DFT results

When AlGa5N2P4 (Cm, #8) is calculated with DFT (PBEsol) (remark: doubtful: the gap is so narrow that the bands may be inverted), the hole mass (harmonic mean over directions) is 0.264 m_e.

When TiN (-1% biaxial strain in the (110) plane) is calculated with RPBE, the volume is 9.6 Å³/atom. Experiment gives unstrained TiN (Fm-3m) a volume of 9.51 Å³/atom (diffraction).

When WMoS2Se2 (P-6m2, #187) is calculated with rSCAN, the mean electron mass is 0.62 m_e.

When TiPtSi (Pnma) (+2% biaxial strain in the (001) plane) is calculated with DFT (PBEsol), the lattice constant a is 6.428 Å, the lattice constant b is 3.856 Å, the lattice constant c is 7.225 Å, the density is 10.05 g/cm³, the mean distance to the nearest neighbour is 2.464 Å and the shortest distance from Ti to its first shell of neighbours is 2.625 Å. Experiment gives TiPtSi (Pnma) a = 6.336, b = 3.802, c = 7.337 Å (powder XRD, on the paper's own axes).

When Sn2Cu5Ag (Pm, #6) (+2% biaxial strain in the (100) plane) is calculated with DFT (PBEsol), the lattice constant a is 7.173 Å, the lattice constant b is 4.389 Å, the lattice constant c is 7.627 Å, the density is 9.259 g/cm³, the mean distance to the nearest neighbour is 2.621 Å and the shortest distance from Sn to its first shell of neighbours is 2.653 Å.

When SnGeSi2O8 (Pm, #6) (-2.25% biaxial strain in the (100) plane) is calculated with SevenNet-l3i5 (machine-learned potential), the energy relative to the unstrained cell is 12.83 meV/atom and the mean in-plane stress, positive in tension is -9.676 GPa.

We ran r2SCAN+D3(BJ) on ZnC2S4 (P21/c) (-1.5% uniaxial strain along [001]) and found that its lattice constant a is 6.287 Å, its lattice constant b is 6.132 Å, its lattice constant c is 7.465 Å, its density is 2.825 g/cm³, its mean distance to the nearest neighbour is 1.724 Å and its shortest distance from S to its first shell of neighbours is 1.675 Å.

We ran DFT (LDA) on SnCdS2 (P4/nmm, #129) (at 2 GPa) and found that its volume is 20.5 Å³/atom.

We ran DFT (PBEsol) on BaGe (Cmcm, #63) (+1% uniaxial strain along [001]) and found that its volume is 32.1 Å³/atom. In the lab, unstrained BaGe (Cmcm) shows a volume of 32.45 Å³/atom (diffraction).

When Ag5PS4Cl2 (Amm2, #38) (+1% uniaxial strain along [001]) is calculated with DFT (r2SCAN), the hole mass (harmonic mean over directions) is 1.313 m_e.

When GaS (P63mc, #186) (+2.25% shear strain between [1-100] and [11-20]) is calculated with SevenNet-0+D3(BJ) (machine-learned potential), the energy relative to the unstrained cell is 0.794 meV/atom and the shear stress is 0.528 GPa.

We ran SevenNet-0 (machine-learned potential) on Ni3Pd3GeSi2 (P-6, #174) (-2% biaxial strain in the (0001) plane) and found that its energy relative to the unstrained cell is 5.496 meV/atom and its mean in-plane stress, positive in tension is -3.585 GPa.

When AgAuPt2 (P2/m, #10) (+5.4% shear strain between [010] and [001]) is calculated with DFT (LDA) (remark: doubtful), the mean Fermi velocity is 6.432 10⁵ m/s.

We ran DFT (PBE) on Sn2AgCd2 (I41/amd, #141) and found that its energy of formation is 0.08 eV/atom.

We ran DFT (r2SCAN) on Co6PtNi (P-6m2) (+2% uniaxial strain along [11-20]) and found that its net moment is 1.49 μB/atom.

We ran DFT (PBE) on GeC7 (P-43m, #215) and found that its density is 4.478 g/cm³, its mean distance to the nearest neighbour is 1.658 Å, its lattice constant a is 3.873 Å and its mean distance from the C site to its 4 nearest neighbours is 1.661 Å.

We ran r2SCAN+rVV10 on WTi2Ge6 (C222, #21) (+3% biaxial strain in the (001) plane, other dimensions held) and found that its computed band gap is 0.00 eV.

When HfTe2 (P-3m1) is calculated with PBE+D3(BJ), the density of states within about 0.2 eV of the Fermi level is 0.295 states/eV per atom, the Drude plasma energy (mean over directions) is 2.785 eV, the Drude plasma energy (in the basal plane) is 3.170 eV, the Drude plasma energy (along c) is 1.779 eV, the resistivity times mean free path, ρλ (mean over directions) is 35.63 10⁻¹⁶ Ω m² and the resistivity times mean free path, ρλ (in the basal plane) is 27.48 10⁻¹⁶ Ω m².

We ran RPBE on CdSrPCl (Pmm2, #25) (on the lattice of CaCdPCl) and found that its density of states within about 0.2 eV of the Fermi level is 0.080 states/eV per atom.

We ran GFN1-xTB (tight binding) on a free-standing 2D crystal of WSe2 (+2% biaxial strain in its plane) and found that its energy relative to the unstrained cell is 9.292 meV/atom and its mean in-plane stress, positive in tension is 2.287 N/m.

We ran PBE+U on Sr2Fe2Ni5F18 (P-1) and found that its lattice constant a is 6.909 Å, its lattice constant b is 7.299 Å and its lattice constant c is 7.523 Å.

When NiFeB2 (Amm2, #38) (+1.5% uniaxial strain along [100]) is calculated with PET-OMat-S (machine-learned potential), the volume is 8.0 Å³/atom.

When Mo6PtAl (P-4m2) is calculated with DFT (PBEsol), the density of states within about 0.4 eV of the Fermi level is 0.739 states/eV per atom.

We ran rigid-ion Morse (force field) on TiSnBa2O6 (Fm-3m, #225) (+2% uniaxial strain along [001]) and found that its volume is 13.5 Å³/atom.